DFT results

delta′-O3SiSr by r²SCAN → band gap pressure coefficient 68.2 meV/GPa, calculated volume deformation potential of the band gap a_V -5.83 eV, calculated direct-gap volume deformation potential a_V -6.09 eV, inverse volume compressibility 85.4 GPa [measured: O3SiSr (Pm-3m): bulk modulus 211 GPa (diamond-anvil cell P-V data)]
ordered Ga0.8Al0.2Sb (R3m) by r²SCAN+rVV10 → band gap pressure coefficient 112 meV/GPa, calculated volume deformation potential of the band gap a_V -6.29 eV, calculated direct-gap volume deformation potential a_V -6.29 eV, inverse volume compressibility 56.2 GPa
AlF5Zn (C2/c) by r²SCAN → band gap pressure coefficient 72.6 meV/GPa, calculated volume deformation potential of the band gap a_V -4.91 eV, inverse volume compressibility 67.7 GPa
CaF8HfLi2 (I-4) by r²SCAN → band gap pressure coefficient 25.6 meV/GPa, calculated volume deformation potential of the band gap a_V -2.12 eV, calculated direct-gap volume deformation potential a_V -2.25 eV, inverse volume compressibility 82.6 GPa